Q: What does r2SCAN meta-GGA give for the (001) surface of Ca2HfO4 (space group Pbca)?
A: The surface energy is 1.00 J/m².

Task: estimate the r²SCAN+U result for V$_{O}$ (q = 0) in cubic Mg$_3$NiO$_4$ (space group Pm$\bar{3}$m).
Answer: change of the net moment by a vacancy 0.00 μB

Task: estimate the r²SCAN+rVV10 result for the tetragonal Ag$_2$CdSnTe$_4$ (101) surface (space group I$\bar{4}$).
Answer: surface energy 0.38 J/m²

Task: estimate the r²SCAN+rVV10 result for the zinc-blende MgSe (110) surface.
Answer: semilocal electron affinity 3.25 eV and semilocal ionisation energy 6.58 eV

Q: What does r2SCAN meta-GGA give for tetragonal TiCu$_4$ (space group I4/m)?
A: The shear modulus is 56 GPa and the Young's modulus is 150 GPa.

Task: estimate the r2SCAN meta-GGA result for Ne$_{i}$ in pyrite PtN$_2$.
Answer: binding energy of one added Ne atom -9.50 eV, volume that one added Ne atom takes up 13.8 Å³ and change of the cell's net moment with one Ne atom added 0.00 μB

Task: estimate the DFT (PBEsol) result for delta-HfN.
Answer: bulk modulus 286 GPa
Measurements on it find a bulk modulus of 260 GPa.

Q: What does r2SCAN meta-GGA give for Ta3Sb (space group Pm-3n)?
A: The shear modulus is 92 GPa and the Young's modulus is 239 GPa.

Q: What does r²SCAN+rVV10 give for orthorhombic RbDyMgSe$_3$ (space group Cmcm) (remark: 4f moments left out)?
A: The magnetic moment is 0.00 μB per atom.

Task: estimate the r2SCAN meta-GGA result for monoclinic ordered LiGaTe$_{0.5}$Se$_{1.5}$ (space group C2).
Answer: volume 24.9 Å³ per atom

Task: estimate the HSE06 hybrid DFT result for orthorhombic ordered CdTe$_{0.25}$Se$_{0.75}$ (space group Pmm2).
Answer: volume 30.5 Å³ per atom

Q: What does r2SCAN meta-GGA give for orthorhombic RbAs (space group P2$_1$2$_1$2$_1$)?
A: The magnetic moment is 0.00 μB per atom.

Task: estimate the r2SCAN meta-GGA result for the (10-1) surface of HfNb6Mo2 (space group C2/m).
Answer: work function 4.19 eV

Q: What does r2SCAN meta-GGA give for orthorhombic Ba$_4$ZnO (space group Cmcm)?
A: The formation energy is -0.96 eV per atom.

Task: estimate the HSE06 hybrid DFT result for rhombohedral ScGa(BO$_3$)$_2$ (space group R$\bar{3}$).
Answer: formation energy -2.70 eV per atom

Task: estimate the HSE06 hybrid DFT result for trigonal MgSb$_2$O$_6$ (space group P$\bar{3}$1m).
Answer: computed band gap 4.36 eV
In experiments on MgSb2O6 (P42/mnm), the optical gap is 4.3 eV (powder, optical).

Task: estimate the linear response in r²SCAN result for orthorhombic Sr$_3$Au$_4$Ge$_4$ (space group Immm).
Answer: electron-phonon coupling λ in r2SCAN 0.66

Q: What does r2SCAN meta-GGA give for the monoclinic Ca$_4$MnO$_5$ (31$\bar{2}$) surface (space group C2/m)?
A: The adsorption energy of whole H2 in r2SCAN is -0.07 eV.

Q: What does r²SCAN, with faces that a learned potential relaxed and DFT didn't give for RbCu2(SO4)2(OH)·H2O (space group Cm)?
A: The formation energy of a 5 nm particle, from slabs that a learned potential relaxed and DFT didn't is -1.287 eV per atom.

Q: What does r2SCAN meta-GGA give for tetragonal CaLa$_2$S$_4$ (space group I$\bar{4}$2d)?
A: The bulk modulus is 67 GPa.

Q: What does r²SCAN+rVV10 give for Ba3MgNb2O9 (space group P-3m1)?
A: The formation energy is -3.29 eV per atom.

Task: estimate the r²SCAN+rVV10 result for the (301) surface of Li2SrSnTe4 (space group I-42m) (remark: perhaps lowered by a distortion).
Answer: surface energy 0.49 J/m²

Q: What does HSE06 hybrid DFT give for tetragonal MgGa$_2$GeN$_4$ (space group I$\bar{4}$2m)?
A: The computed band gap is 3.43 eV.

Q: What does r²SCAN+U give for triclinic Fe$_{11}$Ga$_{13}$O$_{32}$ (space group P$\bar{1}$)?
A: The volume is 10.5 Å³ per atom.